Crystal	Symmetry	Case	Theory	Remark	Result	lab value
Ta2O5	#55	-	LDA	-	m_e* 0.64 mₑ	-
SiSn	I-4m2	-	r2SCAN	-	mean atomic volume 21.6 Å³ per atom	-
normal spinel Mg2SnO4	-	external pressure of 5 GPa	PBEsol	-	calculated band gap E_g 2.12 eV	-
MgGeHf2O6	#146	-	rev-vdW-DF2	-	E_f -2.98 eV atom⁻¹	-
GeSi2	Imma	-	PET-OMat-S (machine-learned potential)	-	mean atomic volume 21.4 Å³ per atom	-
Mn3Ni3SbP2	P-6	-1.2% biaxial strain in the (0001) plane	PBE	-	mean atomic volume 12.6 Å³ per atom	-
YInN2	#123	external pressure of 3 GPa	PET-OMAD-S (machine-learned potential)	-	elastic constant C44 95.15 GPa	-
ordered Ge0.75Si0.25O2	#65	-	TASK	-	m_e* 0.34 mₑ	-
ordered HgSe0.2Te0.8	#8	ε_biax = -0.5% in the (001) plane	PBEsol	-	mean atomic volume 33.3 Å³ per atom	-
Hf5Nb3N8	#10	-0.5% [100] uniaxial strain	PBE	-	longest N–neighbour distance in the first coordination sphere 2.356 Å; average lateral strain 0.143 %	-
MgZnNBr	#160	external pressure of 1 GPa	LDA	-	hole effective mass (harmonic mean over directions) 0.670 mₑ	-
LaBiGa2O6	#155	-	PBEsol+U	-	m_e* 0.40 mₑ	-
MgGeN2	P3m1	+1% biaxial strain in the (0001) plane, other dimensions held	GW (G₀W₀@PBE)	-	calculated band gap E_g 1.10 eV	MgGeN2 (Pna21): band gap = 4.28 eV (film, optical transmittance)
Sn2CoZnS4	P4/mmm	-	PBEsol	doubtful	maximum spin magnetic moment on a single atom 1.342 μ_B	-
MgCd2Te3	P63mc	-	PBEsol	-	mean atomic volume 34.1 Å³ per atom	-
NiSi	P63/mmc	-	r2SCAN	-	total density of states (TDOS) at E_F 0.419 states/eV per atom; average Fermi velocity 7.537 10⁵ m/s; energy per atom referenced to the Pnma structure 508.8 meV/atom	-
NiAs-type IrSn	-	-	PBEsol	without LO-TO splitting	maximum zone-center phonon frequency (no LO-TO splitting) 177 cm^-1	-
Ba2MgB6O12	#148	external pressure of 4.5 GPa	PBE	-	ΔV/V_0 -6.887 %	-
LiHS	#26	-3% strain along the [010] axis, no transverse cell relaxation	PBE+D3(BJ)	-	strain-induced change in total energy 2.785 meV/atom; uniaxial normal stress (compression negative) -1.838 GPa	-
NaBiH6	#148	ε_biax = -1.5% in the (0001) plane	PBE	-	lattice parameter c 15.12 Å; calculated density 3.609 g/cm³; mean NN distance 1.961 Å; shortest Bi nearest-neighbour distance 1.914 Å; longest Bi–neighbour distance in the first coordination sphere 1.914 Å	-
ordered InP0.5As0.5	#115	-	PBE+D2	doubtful: it includes the strain energy of another functional's geometry	energy per atom referenced to the R-3m structure -70.05 meV/atom	-
Ba2ZrTiO6	#225	ε_biax = +1.6% in the (110) plane	HSE06	-	calculated E_g (direct) 3.745 eV	-
Hf3TiAl2C2	#187	-	PBEsol	-	mean atomic volume 15.6 Å³ per atom	-
A15 Cr3Ge	-	+2% (001) biaxial strain, out-of-plane dimension fixed	PET-OMAD-S (machine-learned potential)	-	strain-induced change in total energy 15.42 meV/atom; mean in-plane stress σ_∥ (positive = tensile) 10.19 GPa	-
theta-TaN	-	+2.4% [0001] uniaxial strain	PBEsol	-	electronic density of states near the Fermi level (within about 0.2 eV) 0.031 states/eV per atom; strain-induced change in total energy 14.86 meV/atom; uniaxial normal stress (compression negative) 18.39 GPa	-
InAl4BN6	#156	-	PBE	-	calculated density 4.094 g/cm³; mean NN distance 1.839 Å; cell length a 3.124 Å; lattice parameter c 15.24 Å; mean In-site bond distance (CN = 4) 2.100 Å	-
Al2Ga2P3As	Pm	-	PBE	-	calculated band gap E_g 1.24 eV	-
NbMoC2	#25	ε_biax = +0.5% in the (001) plane	SCAN	-	mean atomic volume 11.1 Å³ per atom	-
InP	-	-2% [111] uniaxial strain	PBEsol	without LO-TO splitting	maximum zone-center phonon frequency (no LO-TO splitting) 302 cm^-1	unstrained InP (zinc blende (B3), F-43m): highest zone-centre phonon = 306.9 cm⁻¹ (confocal micro-Raman)
low quartz (SiO2)	-	+3% (11-20) biaxial strain, out-of-plane dimension fixed	HSE03	-	calculated band gap E_g 6.98 eV	unstrained SiO2 (α-quartz, P3121): band gap = 8.9 eV
CoNi3Ge2Si2	#6	[001]–[010] shear strain: +4.5%	PBEsol	-	mean NN distance 2.279 Å; shortest Co nearest-neighbour distance 2.243 Å; longest Co–neighbour distance in the first coordination sphere 2.809 Å	-
ordered ZnSe0.5Te0.5	#156	-	SevenNet-l3i5 (machine-learned potential)	-	mean atomic volume 26.7 Å³ per atom	-